{"compound": "(001)-oriented SbBF₈ surface", "space_group": "No. 14", "method": "band alignment in G0W0 (on r2SCAN's bands)", "ionisation energy by G0W0 [eV]": 14.20, "electron affinity by G0W0 at the most stable face [eV]": 4.17}
{"compound": "mercury phosphide HgP₂", "space_group": "No. 194", "system": "(0001) facet", "method": "band alignment in G0W0 (on r2SCAN's bands)", "ionisation energy by G0W0 [eV]": 5.49, "electron affinity by G0W0 [eV]": 4.67, "barrier for holes from InP by G0W0 at the most stable face [eV]": -0.49, "limiting barrier from InP by G0W0 [eV]": -0.49, "barrier for electrons from InP by G0W0 at the most stable face [eV]": -0.13}
{"compound": "(110)-oriented CdSiAsP surface", "space_group": "No. 24", "method": "band alignment in G0W0 (on r2SCAN's bands)", "ionisation energy by G0W0 [eV]": 5.98, "electron affinity by G0W0 at the most stable face [eV]": 4.02}
{"compound": "strontium magnesium titanium oxide Sr₂MgTi₃O₉", "space_group": "No. 123", "system": "(001) facet", "method": "band alignment in G0W0 (on r2SCAN's bands)", "remark": "a learned potential puts a cut that couldn't be used 0.33 J/m² lower; the crystal distorts in a learned potential", "ionisation energy by G0W0 [eV]": 7.70, "electron affinity by G0W0 at the most stable face [eV]": 3.95}
{"compound": "(001)-oriented Pb₃B₂O₆ surface", "space_group": "No. 12", "method": "band alignment in G0W0 (on r2SCAN's bands)", "ionisation energy by G0W0 [eV]": 6.43, "electron affinity by G0W0 [eV]": 2.06, "barrier for holes from silicon by G0W0 at the most stable face [eV]": 0.49, "limiting barrier from silicon by G0W0 [eV]": 0.49, "barrier for electrons from silicon by G0W0 at the most stable face [eV]": 2.56}
{"compound": "strontium erbium oxide SrEr₂O₄", "space_group": "No. 62", "system": "(001) facet", "method": "band alignment in G0W0 (on r2SCAN's bands)", "remark": "4f levels left out", "ionisation energy by G0W0 [eV]": 6.99, "electron affinity by G0W0 [eV]": 0.82, "margin for making hydrogen at pH 7 by G0W0 [eV]": 3.21, "margin for making oxygen at pH 7 by G0W0 [eV]": 1.73, "limiting margin for splitting neutral water by G0W0 at the most stable face [eV]": 1.73}
{"compound": "(110)-oriented sphalerite zinc telluride surface", "method": "band alignment in G0W0 (on r2SCAN's bands)", "ionisation energy by G0W0 [eV]": 6.19, "electron affinity by G0W0 at the most stable face [eV]": 3.54, "expt.": "ionisation energy 5.76 eV ((110) face); ZnTe (F-43m): electron affinity 3.53 eV"}
{"compound": "gallium tin telluride Ga₂SnTe", "space_group": "No. 122", "system": "(110) facet", "method": "band alignment in G0W0 (on r2SCAN's bands)", "ionisation energy by G0W0 [eV]": 5.09, "electron affinity by G0W0 at the most stable face [eV]": 4.44}
{"compound": "zinc-blende ZnS", "space_group": "F-43m", "system": "(110) surface", "method": "band alignment in G0W0 (on r2SCAN's bands)", "ionisation energy by G0W0 [eV]": 7.30, "electron affinity by G0W0 [eV]": 3.50, "expt.": "ionisation energy 7.5 eV ((110) face, photoemission), electron affinity 3.8 eV ((110) face, photoemission ionisation energy minus band gap)"}
{"compound": "(100)-oriented olivine-type cadmium orthogermanate surface", "space_group": "No. 62", "system": "atoms: as cut", "method": "G₀W₀@r2SCAN, with the vacuum from r2SCAN", "ionisation energy by G0W0 [eV]": 6.22, "electron affinity by G0W0 [eV]": 2.97}
{"compound": "(100)-oriented mullite-type Al₅O₉B surface", "method": "G₀W₀@r2SCAN, with the vacuum from r2SCAN", "ionisation energy by G0W0 [eV]": 10.02, "electron affinity by G0W0 [eV]": 1.69}
{"compound": "copper cadmium oxide Cu₂CdO₄", "space_group": "No. 88", "system": "(110) facet", "method": "G₀W₀@r2SCAN, with the vacuum from r2SCAN", "ionisation energy by G0W0 [eV]": 7.12, "electron affinity by G0W0 [eV]": 5.70}
{"compound": "(001)-oriented MoSmO₄Cl surface", "space_group": "No. 12", "method": "band alignment in G0W0 (on r2SCAN's bands)", "remark": "4f levels left out", "ionisation energy by G0W0 [eV]": 9.91, "electron affinity by G0W0 [eV]": 4.35, "margin for making hydrogen at pH 7 by G0W0 [eV]": -0.33, "margin for making oxygen at pH 7 by G0W0 [eV]": 4.65, "limiting margin for splitting neutral water by G0W0 at the most stable face [eV]": -0.33}
{"compound": "Ba2TiSi2O8", "space_group": "P4bm", "system": "(110) surface", "method": "G₀W₀@r2SCAN, with the vacuum from r2SCAN", "remark": "a learned potential puts a cut that couldn't be used 0.13 J/m² lower", "ionisation energy by G0W0 [eV]": 8.15, "electron affinity by G0W0 [eV]": 1.09}
{"compound": "AlGeO3", "space_group": "P-31m", "system": "(0001) surface", "method": "band alignment in G0W0 (on r2SCAN's bands)", "ionisation energy by G0W0 [eV]": 8.03, "electron affinity by G0W0 at the most stable face [eV]": 1.69}
{"compound": "(10-14)-oriented Cs₃CO₃Cl surface", "space_group": "No. 167", "method": "band alignment in G0W0 (on r2SCAN's bands)", "ionisation energy by G0W0 [eV]": 5.95, "electron affinity by G0W0 at the most stable face [eV]": -0.47}
{"compound": "Sr2TaO3N", "space_group": "Immm", "system": "(001) surface", "method": "band alignment in G0W0 (on r2SCAN's bands)", "ionisation energy by G0W0 [eV]": 3.55, "electron affinity by G0W0 at the most stable face [eV]": 1.39}
{"compound": "ScAsTe", "space_group": "Pnma", "system": "(101) surface", "method": "band alignment in G0W0 (on r2SCAN's bands)", "ionisation energy by G0W0 [eV]": 4.76, "electron affinity by G0W0 at the most stable face [eV]": 4.15}
{"compound": "calcium tungsten oxide Ca₂WO₅", "space_group": "No. 62", "system": "(101) facet", "method": "band alignment in G0W0 (on r2SCAN's bands)", "remark": "the crystal distorts in a learned potential", "ionisation energy by G0W0 [eV]": 7.14, "electron affinity by G0W0 [eV]": 2.41}
{"compound": "(001)-oriented barium digermanate surface", "space_group": "No. 64", "method": "band alignment in G0W0 (on r2SCAN's bands)", "ionisation energy by G0W0 [eV]": 6.50, "electron affinity by G0W0 at the most stable face [eV]": 1.80}
{"compound": "(100)-oriented bismuth dioxide surface", "space_group": "No. 15", "system": "against: InP", "method": "band alignment in G0W0 (on r2SCAN's bands)", "ionisation energy by G0W0 [eV]": 6.36, "electron affinity by G0W0 [eV]": 4.21, "barrier for electrons from InP by G0W0 [eV]": 0.33, "barrier for holes from InP by G0W0 [eV]": 0.37, "limiting barrier from InP by G0W0 [eV]": 0.33}
{"compound": "ZrW2O8", "space_group": "P-3m1", "system": "(0001) surface", "method": "band alignment in G0W0 (on r2SCAN's bands)", "ionisation energy by G0W0 [eV]": 10.60, "electron affinity by G0W0 at the most stable face [eV]": 4.83}
{"compound": "CsAlBr4", "space_group": "Pnma", "system": "(001) surface, atoms: as cut", "method": "band alignment in G0W0 (on r2SCAN's bands)", "ionisation energy by G0W0 [eV]": 9.09, "electron affinity by G0W0 [eV]": 1.73}
{"compound": "(010)-oriented AlZnPSe surface", "space_group": "No. 31", "method": "band alignment in G0W0 (on r2SCAN's bands)", "ionisation energy by G0W0 [eV]": 6.58, "electron affinity by G0W0 at the most stable face [eV]": 3.34}
{"compound": "(001)-oriented InTeS surface", "space_group": "No. 14", "method": "band alignment in G0W0 (on r2SCAN's bands)", "ionisation energy by G0W0 [eV]": 5.90, "electron affinity by G0W0 at the most stable face [eV]": 4.62}
{"compound": "lead titanium oxide Pb₃Ti₂O₇", "space_group": "No. 139", "system": "(100) facet, atoms: as cut, against: Si", "method": "band alignment in G0W0 (on r2SCAN's bands)", "ionisation energy by G0W0 [eV]": 5.40, "electron affinity by G0W0 [eV]": 2.57, "barrier for electrons from silicon by G0W0 [eV]": 2.05, "barrier for holes from silicon by G0W0 [eV]": -0.53, "limiting barrier from silicon by G0W0 [eV]": -0.53}
{"compound": "AgCuAl2S4", "space_group": "I-42m", "system": "(103) surface", "method": "band alignment in G0W0 (on r2SCAN's bands)", "ionisation energy by G0W0 [eV]": 6.15, "electron affinity by G0W0 [eV]": 3.62}
{"compound": "(110)-oriented GaMg₂PN₄ surface", "space_group": "No. 31", "method": "band alignment in G0W0 (on r2SCAN's bands)", "ionisation energy by G0W0 [eV]": 5.79, "electron affinity by G0W0 [eV]": 1.12, "barrier for holes from CdTe by G0W0 at the most stable face [eV]": -0.50, "limiting barrier from CdTe by G0W0 [eV]": -0.50, "barrier for electrons from CdTe by G0W0 at the most stable face [eV]": 3.37}
{"compound": "Zn2GeSiN4", "space_group": "P21", "system": "(001) surface", "method": "band alignment in G0W0 (on r2SCAN's bands)", "ionisation energy by G0W0 [eV]": 7.65}
{"compound": "silver mercury iodide Ag₂HgI₂", "space_group": "No. 166", "system": "(0001) facet, atoms: as cut", "method": "band alignment in G0W0 (on r2SCAN's bands)", "ionisation energy by G0W0 [eV]": 6.52, "electron affinity by G0W0 [eV]": 4.12}
{"compound": "(100)-oriented rocksalt lead telluride surface", "space_group": "No. 225", "method": "band alignment in G0W0 (on r2SCAN's bands)", "ionisation energy by G0W0 [eV]": 5.35, "electron affinity by G0W0 at the most stable face [eV]": 4.11, "expt.": "PbTe (Fm-3m): ionisation energy 5 eV (photoemission threshold); PbTe (cubic, Fm-3m): electron affinity 4.6 eV (298 K)"}
{"compound": "(110)-oriented Aurivillius-phase strontium bismuth tantalate surface", "space_group": "No. 36", "system": "against: CdTe", "method": "band alignment in G0W0 (on r2SCAN's bands)", "ionisation energy by G0W0 [eV]": 7.71, "electron affinity by G0W0 [eV]": 3.58, "barrier for electrons from CdTe by G0W0 [eV]": 0.91, "barrier for holes from CdTe by G0W0 [eV]": 1.42, "limiting barrier from CdTe by G0W0 [eV]": 0.91, "expt.": "SrBi2Ta2O9 (Cmc21): electron affinity 3.4 eV (film, XPS)"}